We ran RPBE on In4Al3GaP8 (P3m1, no. 156) (remark: doubtful: it includes the strain energy of another functional's geometry) and found that its mixing energy relative to InGaP2 and InAlP2 in the P3m1 structure is 0.848 meV/atom. When CoGe (Pm-3m, no. 221) is calculated with PBEsol (remark: doubtful), the density of electronic states g(E) within roughly 0.4 eV on either side of the Fermi level is 0.667 states/eV per atom and the spin polarisation in the vicinity of the Fermi level is -30.73 %. We ran PBEsol on the Sb2AsS2(110) surface (C2/m, no. 12) (thickness t = 11.0 Å) and found that its surface energy is 0.57 J/m^2. When a (110) film of NiFe (ca. 10 Å thick, outermost iron exchanged for ruthenium) is calculated with WC, the density of electronic states g(E) within roughly 0.2 eV on either side of the Fermi level is 1.133 states/eV per atom, the spin polarisation in the vicinity of the Fermi level is 4.33 % and the largest atomic spin magnetic moment is 2.573 μB. When the ZrTiN2(110) surface (P4/mmm, no. 123) (thickness t = 11.0 Å) is calculated with PBEsol, the surface energy is 1.47 J/m^2. When a neutral missing sulfur atom (VS) in rock salt CdS (32 atoms per supercell) is calculated with PBEsol, the average displacement of first-nearest-neighbor atoms away from the defect site is 0.075 Å and the maximum host-atom displacement is 0.075 Å. We ran rev-vdW-DF2 on HfZrSe4 (P-3m1) and found that its cell parameter a is 3.749 Å and its unit-cell parameter c is 24.63 Å. When arsenic on the tellurium site (AsTe) (next to 3 Sn) in ZrSn3Te8 (R-3m, no. 166) (12.5% As doping) is calculated with PBEsol, the density of electronic states g(E) within roughly 0.4 eV on either side of the Fermi level is 0.605 states/eV per atom. When Na4TlCl4Br (R-3m) is calculated with PBEsol (remark: without LO-TO splitting), the highest-frequency Γ mode without LO–TO splitting is 236 1/cm. When a neutral missing silicon atom (VSi) (next to 4 Hf and 4 Si) in C49 HfSi2 (Cmcm, no. 63) (30 atoms per supercell) is calculated with PBEsol, the density of electronic states g(E) within roughly 0.4 eV on either side of the Fermi level is 0.250 states/eV per atom. When gold on the zinc site (AuZn) in Mg3ZnO4 (P3m1, no. 156) (1/4 substitution) is calculated with r²SCAN, the cell spin magnetic moment is 0.999 μB and the largest atomic spin magnetic moment is 0.352 μB. We ran PBE on SrCa3Pb2Ti2O12 (P-4) (remark: doubtful: it includes the strain energy of another functional's geometry) and found that its mixing energy relative to Sr2PbTiO6 and Ca2PbTiO6 in the I4/m structure is 1.884 meV/atom. When Cu2Sb-type MnAlGe is calculated with PBEsol, the cell parameter a is 3.860 Å, the unit-cell parameter c is 5.829 Å, the ρ_calc is 5.912 g/cm³, the avg. NN distance rNN is 2.511 Å and the minimum interatomic distance is 2.504 Å. In experiments on it, a = 3.914, c = 5.933 Å (diffraction) and the density is 5.65 g/cm³ (tetragonal). We ran PW91 on the TiMg(110) surface (Pm-3m, no. 221) (thickness t = 9.4 Å) (remark: doubtful: it includes the strain energy of another functional's geometry) and found that its surface energy is 0.94 J/m^2. We ran PBE+D3(BJ) on a sheet of SnPtS4 (C2/m, no. 12) (3-layer) and found that its ionisation energy is 5.99 eV. When chlorine on the sulfur site (ClS) (site 1 of 3) in Hf2ZrS6 (P-3m1, no. 164) (1/24 substitution) is calculated with r2SCAN+D3(BJ), the cell parameter a is 3.634 Å, the unit-cell parameter c is 17.66 Å, the average distance from the dopant site to its 3 nearest neighbors is 2.674 Å and the per-atom volume change ΔV/V0 is -0.190 %. We ran LDA on the Zr2O2STe(100) surface (P21, no. 4) (thickness t = 11.6 Å) and found that its surface energy is 1.08 J/m^2. We ran PBEsol on the (100) surface of PtNiSi2 (Pmn21) (3.5 Å film) and found that its surface energy is 1.67 J/m^2. We ran PBE+rVV10L on a sheet of As2Se3 (C2/m, no. 12) (layer count 1) and found that its electron affinity χ is 4.41 eV. We ran SevenNet-l3i5 (machine-learned potential) on NaBO2 (P21/c, no. 14) and found that its Hill-averaged shear modulus GH is 18.17 GPa, its E_VRH is 46.98 GPa, its highest zone-center phonon frequency of the computed cell is 1408 1/cm, its polycrystalline Poisson's ratio ν (Hill average) is 0.293, its longitudinal wave speed cL in a polycrystal is 5.551 km s⁻¹ and its transverse sound velocity vt of the polycrystalline aggregate is 3.006 km s⁻¹. When In3Sb3SeS8 (Cm) is calculated with PBE+D3, the average volume per atom is 24.1 Å³/atom. When SnSi2GeO8 (C2, no. 5) is calculated with PW91, the me* is 0.64 m₀. We ran PBEsol on a neutral germanium-on-zirconium antisite defect (Ge(Zr)) (5-fold site) in Zr2V2GeSi (P4mm, no. 99) (24 atoms per supercell) and found that its density of electronic states g(E) within roughly 0.4 eV on either side of the Fermi level is 0.587 states/eV per atom. When H16AsP3F4 (Cm, no. 8) is calculated with r2SCAN+D3(BJ)-ATM (remark: doubtful: it includes the strain energy of another functional's geometry), the E_form is -0.51 eV atom⁻¹.